compound; symmetry; case; theory; remark; result; measured
SnZrSrBaO6; P4/nmm; -; SevenNet-0+D3(BJ) (machine-learned potential); -; formation energy per atom -2.87 eV/atom; -
stishovite (SiO2); P42/mnm; -; LAK; -; hole eff. mass (directional harmonic avg.) 1.274 m0; -
Pb4S3Se; Cmmm; -; HSE06@PBE; -; calculated minimum direct band gap 0.566 eV; -
Al2YN3; Immm; -; DFT (LDA); -; calculated minimum direct band gap 1.986 eV; -
LiF; Fm-3m; -; DFT (r2SCAN); -; calculated energy gap 10.63 eV; band gap 13.6 eV (direct)
Ca3Zn6As3BiP2; P31m; +0.8% axial strain in the [11-20] direction; DFT-PBE; -; calculated minimum direct band gap 0.247 eV; -
rutile RuO2; -; -; GFN1-xTB (tight binding); -; min. optical phonon freq. at Γ (imag. as negative) 156.1 1/cm; -
rock-salt InN; Fm-3m; -; GFN1-xTB (tight binding); -; "Voigt–Reuss–Hill shear modulus 71.91 GPa; aggregate Young's modulus Y (VRH) 180.7 GPa; energy difference ΔE with respect to the wurtzite phase 126.2 meV/atom; Hill-averaged Poisson ratio 0.257; speed of sound (longitudinal, polycrystalline) 5.428 km s⁻¹; polycrystalline transverse sound velocity 3.106 km s⁻¹"; -
Co11Nb5; P4mm; -; DFT-PBEsol; -; net spin moment 0.20 μB/atom; -
BiTaF8; Cmmm; -; PET-MAD-S 1.6+D3(BJ) (machine-learned potential); -; mean atomic volume 13.2 Å³/atom; -
CoPtPdMn; P4mm; -; MACE-MPA-0 (machine-learned potential); doubtful: it relaxed to a cell whose proportions differ from the given one's by over 8%; "single-crystal elastic constant C44 92.07 GPa; Hill-averaged Poisson ratio 0.327; speed of sound (longitudinal, polycrystalline) 4.362 km s⁻¹; polycrystalline transverse sound velocity 2.214 km s⁻¹; elastic-constant Debye temperature TD 306.2 K"; -
IrMn; P4/mmm; +3% uniaxial strain along [110], other dimensions held; DFT-PBE; -; "density of states within about 0.2 eV of the Fermi energy 0.957 states/eV per atom; average band velocity magnitude at EF 5.031 10⁵ m/s; spin polarisation of the electronic states near the Fermi level 17.18 %"; -
SbBN2; R3m; -; DFT-PBE; -; "D_calc 6.079 g/cc; average distance from each atom to its closest neighbor 1.740 Å; unit-cell edge length a 2.913 Å; c-axis length 17.91 Å; ⟨d⟩ from the Sb site to its 4 NNs 2.287 Å"; -
rhombohedral GeSe; R3m; -; PET-OMat-S (machine-learned potential); -; "Voigt–Reuss–Hill shear modulus 21.45 GPa; aggregate Young's modulus Y (VRH) 53.49 GPa; single-crystal elastic constant C11 80.72 GPa; single-crystal elastic constant C12 22.39 GPa; single-crystal elastic constant C13 25.07 GPa; single-crystal elastic constant C33 35.31 GPa"; -
ZnCdMgO3; P3m1; biaxially strained by -1% in the (0001) plane; DFT-PBEsol; -; ε⊥ (normal to the (0001) plane) 0.760 %; -
InScSi2O7; C2; shear strain of +2.25% between the [010] and [001] directions; DFT-PBEsol; -; me* 0.52 m0; -
MoCr4CAs4; P3m1; -; DFT-PBE; -; density of states within about 0.2 eV of the Fermi energy 0.714 states/eV per atom; -
NiSn; Pnma; -0.75% uniaxial strain along [001]; DFT-PBEsol; -; calculated energy gap 0.00 eV; -
SnGeO4; Cmmm; +3% axial strain in the [100] direction; HSE06@PBE; -; calculated minimum direct band gap 2.546 eV; -
Ti3TaSi8; Pmm2; -; PBE+SOC; -; density of states within about 0.4 eV of the Fermi energy 0.335 states/eV per atom; -
TaMoSe4; -; sheet; DFT (r2SCAN); -; calculated energy gap 0.00 eV; -
wurtzite CuCl; P63mc; -; SevenNet-l3i5 (machine-learned potential); without LO-TO splitting; highest optical phonon frequency at Γ 235 1/cm; CuCl (F-43m): highest zone-centre phonon 173 cm⁻¹ (single crystal, 80 K, Raman)
Ni3TeO6; R3; -; PBE+U; -; formation energy per atom -1.40 eV/atom; formation enthalpy -1265 kJ/mol (powder, 298 K, transpiration vapour pressure)
Ge3C; P-4m2; -1% uniaxial strain along [100]; GFN1-xTB (tight binding); -; "density of states within about 0.2 eV of the Fermi energy 0.067 states/eV per atom; energy difference ΔE with respect to the unstrained lattice 0.766 meV/atom; uniaxial normal stress (compression negative) -1.310 GPa"; -